formula & space group & case & theory & remark & result & expt. \\
\hline
Zr4TiN5 & No. 87 & - & DFT (r2SCAN) & - & density ρ 6.91 g/cm3; energy above the lowest-energy combination of other phases 49 meV per atom; crystal binding energy relative to isolated atoms 7.04 eV per atom; total DOS at the Fermi energy 0.37 per eV per atom & - \\
Sr2(NO3)(OH)3 & No. 189 & - & the RPA on the volume (on r2SCAN's orbitals) & - & RPA equilibrium volume 11.07 Å³ per atom & volume 11.20 Å³/atom (293 K, diffraction) \\
ZnBe3Te4 & No. 215 & - & r2SCAN+rVV10 & - & ΔEf -0.46 eV per atom & - \\
β-HfB2O5 & - & - & DFT (r2SCAN) & - & shear modulus 147 GPa; E 367 GPa & - \\
Mn6SiB2 & No. 71 & - & r2SCAN+DMFT at 600 K with a fixed double counting & - & magnetic-ion character at the poorer band edge in DMFT, set to 0 if gapless or if a wide band determines the gap 0.00 % & - \\
Sr4Fe3O10 & I4/mmm & - & DFT (r2SCAN) & the magnetic order is undecided & maximum local magnetic moment 3.28 μB; magnetization 0.67 T; magnitude of the spin polarization at the Fermi level 41 %; lowest energy among non-FM spin configurations, referenced to FM 1 meV per magnetic atom & - \\
Hf4GaN2 & No. 63 & - & DFT (r2SCAN) & - & density ρ 12.89 g/cm3; energy above the lowest-energy combination of other phases 51 meV per atom; crystal binding energy relative to isolated atoms 6.71 eV per atom; total DOS at the Fermi energy 0.31 per eV per atom & - \\
Mn4Co8Ga3Ge & No. 166 & - & r2SCAN+DMFT at 600 K with a fixed double counting, paramagnetic & - & DMFT gap in the paramagnetic phase 0.0 eV; maximum instantaneous local moment along a single axis (DMFT) 3.52 μB; maximum single-axis long-lived local moment of the paramagnetic phase from DMFT 3.32 μB & - \\
Rb2Sb4S7 & P-1 & (10-1) surface & r2SCAN+rVV10 & - & surface formation energy 0.18 J m-2 & - \\
chalcopyrite AgAlTe2 & - & light: 520, lifetime: 1, gap: HSE06, bands: semilocal, shift: 0.34 & a photovoltaic cell's simulation (drift-diffusion from r2SCAN and HSE06, with an input set by hand) & with an input set by hand & power conversion efficiency under 520 nm laser illumination 51.1 %; Voc (520 nm laser) 1.79 V; short-circuit responsivity under a 520 nm laser 357 mA/W; FF (laser, λ = 520 nm) 80 % & - \\
AuInI4 & No. 82 & - & r2SCAN+rVV10 & - & density ρ 5.83 g/cm3; energy above the lowest-energy combination of other phases 55 meV per atom; crystal binding energy relative to isolated atoms 2.41 eV per atom & - \\
chalcopyrite BeGeAs2 & - & - & DFT (r2SCAN) & - & V/N 19.8 Å³ per atom & - \\